DFT results

## Nb<sub>2</sub>MoSi<sub>6</sub> (space group C222), (001) facet, 6.5 Å slab
r²SCAN results
work function: 3.91 eV

## FeCo<sub>2</sub>, (0001) thin film, approx. thickness: 12 Å, orientation: {111} (parent cubic basis), substitution: Pd for outermost Co
PW91 results
work function: 4.85 eV

## CoWP (space group Pnma), (010) facet, 5.6 Å slab
PBE results
work function: 4.85 eV

## hcp Al, (0001) facet, 4.7 Å slab
MS2 results
work function: 4.15 eV
observed: Al (Fm-3m): work function = 4.25 eV (clean surface in vacuum)

## PtCrSb<sub>2</sub>, (10-10) thin film, with a thickness of about 7 Å
LDA results
work function: 4.81 eV

## hexagonal close-packed Lu, (0001) facet, 16.1 Å slab
PBEsol results
work function: 3.44 eV
observed: Lu (P63/mmc): work function = 3.3 eV (experimental value quoted from Michaelson's 1977 compilation)

## LuNiZnIn (space group F-43m), (110) surface, 9.1 Å film
PBEsol results
work function: 4.06 eV

## ZrCuSi<sub>2</sub> (space group P4/nmm), (100) facet, 5.5 Å slab
PBEsol results
work function: 4.31 eV